Formula & Space group & Case & Theory & Remark & Result & measured \\
\hline
monoclinic Ga5InP6 & Cm, monoclinic & - & MACE-MPA-0+D3(BJ) (machine-learned potential) & - & lowest optical phonon at the zone centre (negative if imaginary) 56.56 cm⁻¹ & - \\
hexagonal In2SeS & P-6m2, hexagonal & - & PBE+D3(BJ) & - & mean electron mass 0.09 electron masses & - \\
monoclinic AlCu3Ni2 & Pm, monoclinic & (001) biaxial strain, ε = +1.2% & PET-OMat-S (machine-learned potential) & - & energy relative to the unstrained cell 3.001 meV/atom; mean in-plane stress, positive in tension 3.285 GPa & - \\
B2 AuMg & - & - & DFT-PBEsol & - & elastic constant C44 58.63 GPa & - \\
monoclinic Ga6PSb5 & Cm, monoclinic & - & PET-OMAD-S (machine-learned potential) & - & shear modulus (Hill average) 28.03 GPa; Young's modulus (Hill average) 71.23 GPa; Poisson's ratio (Hill average) 0.271; Vickers hardness (empirical estimate) 4.233 GPa; longitudinal speed of sound in a polycrystal 4.048 km/s; transverse speed of sound in a polycrystal 2.270 km/s & - \\
monoclinic FePd3 & C2/m, monoclinic & - & EAM (force field) & - & lowest optical phonon at the zone centre (negative if imaginary) 96.14 cm⁻¹ & - \\
monoclinic ZrPbCu2Te4 & Pm, monoclinic & - & PET-OMat-S (machine-learned potential) & - & volume 28.0 Å³ per atom & - \\
tetragonal TiO2 (titanium(IV) oxide) & P4_2/nmc, tetragonal & at a pressure of 4 GPa & GFN1-xTB (tight binding) & doubtful: it relaxed to a cell whose proportions differ from the given one's by over 8% & hole mass (harmonic mean over directions) 2.113 m_e & TiO2 (anatase, I41/amd) at ambient pressure: hole mass 0.8 m_e \\
NaCl-type scandium monoantimonide & - & [001] axis strained by +2%, remaining dimensions unchanged & SevenNet-0 (machine-learned potential) & - & energy relative to the unstrained cell 2.923 meV/atom; uniaxial stress, positive in tension 1.752 GPa & - \\
hexagonal cadmium(II) telluride & - & - & PET-OMat-S (machine-learned potential) & - & volume 36.4 Å³ per atom & CdTe (F-43m): volume 34.01 Å³/atom (diffraction) \\
monoclinic Mo5W3 & C2, monoclinic & - & PET-OMAD-S (machine-learned potential) & - & shear modulus (Hill average) 103.1 GPa; Young's modulus (Hill average) 274.8 GPa; Poisson's ratio (Hill average) 0.332; longitudinal speed of sound in a polycrystal 5.449 km/s; transverse speed of sound in a polycrystal 2.731 km/s; elastic Debye temperature 365.9 K & - \\
MgLu2O4 & I4/mmm & at 3 GPa & DFT-PBE & doubtful; without LO-TO splitting & top optical phonon 878 cm⁻¹ & - \\
HfWTi2O8 & Cmmm & - & DFT-PBEsol & - & calculated band gap 0.00 eV & - \\
zinc-blende InP & F-43m & +2% biaxial strain in the (001) plane & DFT-PBEsol & - & energy relative to the unstrained cell 5.014 meV/atom; mean in-plane stress, positive in tension 1.689 GPa & - \\
wurtzite magnesium monosulfide & - & +1.6% biaxial strain in (0001), no Poisson relaxation & PBE0@PBE & - & calculated smallest direct gap 4.964 eV & - \\
trigonal Cu4Mg2S3Se3 & P3m1, trigonal & - & DFT-PBEsol & - & energy of formation -0.45 eV per atom & - \\